Simulation summary

orthorhombic Mn2NbVO7 (space group Ima2) by PBE+U => magnetization M 0.00 μ_B/atom
hexagonal-diamond germanium (space group P63/mmc) by PBE => average volume per atom 23.9 Å^3/atom; vs measured: Ge (Fd-3m): volume = 22.64 Å³/atom (298 K, diffraction)